Simulation summary

Crystal; Symmetry; Case; Theory; Remark; Result; measured
ScInN2; Pmmm; -; revPBE; -; CBM effective mass 0.33 m0; -
ThRu2Ge2; I4/mmm; -; MS2; -; atomic volume 17.9 A^3/atom; -
Mo₂Hf₂C₃; #160; +1% equibiaxial strain in (11-20); DFT-PBE; -; atomic volume 12.9 A^3/atom; -
VSe₂; #164; -; DFT (LDA); doubtful; magnetization M 0.00 μB per atom; -
wurtzite AlN; P63mc; +1% biaxial strain in the (0001) plane; DFT-PBE; -; static dielectric constant 9.0; unstrained AlN (wurtzite, P63mc): static permittivity 9 (at 1 MHz)
Pt6TiSi2; P-62m; -; DFT-PBEsol; -; "mass per unit volume 15.90 g cm⁻³; mean nearest-neighbour distance 2.457 Å; lattice parameter along the a axis 6.838 Å; cell parameter along the c axis 3.288 Å; mean bond length between the Ti site and its 9 nearest neighbours 2.584 Å"; -
AlScN₂; #187; -; DFT-PBEsol; -; computed energy band gap 1.68 eV; -
B1 ZrN; -; -; DFT (LDA); -; enthalpy of formation -2.19 eV/atom; formation enthalpy -87 kcal/mol, or -1.89 eV/atom (298 K)
Mo₃W₂Nb; #12; -0.8% equibiaxial strain in (001); DFT (LDA); -; "electronic density of states near the Fermi level (within about 0.2 eV) 0.479 states/eV per atom; strain energy 3.647 meV atom⁻¹; direction-averaged in-plane stress σip (positive for tension) -4.347 GPa"; -
BCT-ZnO; -; +2% equibiaxial strain in (001); DFT-r2SCAN; -; atomic volume 12.6 A^3/atom; unstrained ZnO (P63mc): volume 11.80 Å³/atom (diffraction)
Al₄IrPt₃; #146; ε = +2% along [0001], all other strain components zero; DFT-PBEsol; -; "electronic density of states near the Fermi level (within about 0.2 eV) 0.469 states/eV per atom; strain energy 5.264 meV atom⁻¹; longitudinal stress in uniaxial tension (+) or compression (−) 5.715 GPa"; -
Hf2SSe3; P-3m1; -1% biaxial strain in the (0001) plane; CHGNet 0.3.0+D3(BJ) (machine-learned potential); -; "strain energy 1.083 meV atom⁻¹; direction-averaged in-plane stress σip (positive for tension) -0.754 GPa"; -